crystal  space group  system  method  remark  result  experiment
BaNaAs  P63/mmc  -  GW (G₀W₀@HSE06)  -  calculated Eg^dir 0.411 eV  -
BaAl2O4  Ama2  +2% biaxial strain in the (001) plane, other dimensions held  GGA-PBEsol  -  calculated Eg^dir 3.834 eV  unstrained BaAl2O4 (P63): band gap = 5.8 eV (approximate)
Be3MgH4F4  C2  -  PET-MAD-S 1.6 (machine-learned potential)  -  E_form -1.77 eV per atom  -
AlB2-type CaSi2  P6/mmm  -  r²SCAN  without LO-TO splitting  highest phonon wavenumber at q = 0 (without LO–TO splitting) 437 cm^-1  CaSi2 (layered Zintl phase, R-3m): highest zone-centre phonon = 415 cm⁻¹ (powder, Raman spectroscopy)
Ir2CuGa  Fm-3m  on the lattice of Ir2CuAl  GGA-PBEsol  -  lowest optical-branch frequency at the BZ center (negative for an imaginary mode) 128.1 cm^-1  -
α-Ti  -  [11-20]–[1-100] shear strain: +3%  MEAM (force field)  -  strain-induced change in total energy 2.220 meV atom⁻¹; shear component of the stress tensor 1.350 GPa  -
Nb2VCN2  I4/mmm  -  r2SCAN-L  -  cell volume per atom 10.5 Å3/atom  -
TiNb3  P4/nmm  -  GGA-PBEsol  -  cell volume per atom 17.3 Å3/atom  -